Computed values

PBE run on NiPtCoFe (No. 47) finished: net magnetization = 1.40 μB per atom; vs experiment: Fe0.25Co0.25Ni0.25Pt0.25 (alloy, Fm-3m): saturation moment per atom 1.464 μB (magnetization isotherm at 50 K)
LDA run on Ti2I3Br3 (Pm) finished: net magnetization = 0.00 μB per atom
PBEsol run on NdSmMg₂ (No. 225), on the lattice of Li2SmNd finished: net magnetization = 2.56 μB per atom
PBEsol run on CuPdCo (No. 164), -0.75% biaxial strain in the (0001) plane finished: net magnetization = 0.65 μB per atom
SCAN run on beta-manganese dioxide (No. 136), +6.75% shear strain between [100] and [001] finished: net magnetization = 0.00 μB per atom
vdW-DF-C09 run on bismuth manganite (No. 161) finished: net magnetization = 0.80 μB per atom; vs experiment: BiMnO3 (perovskite): saturation moment per atom 0.72 μB
PBE run on Fe3Mn2Si3 (Ibam) finished: net magnetization = 1.16 μB per atom
PBE+U run on VNb₂CsO₈ (No. 147) finished: net magnetization = 0.00 μB per atom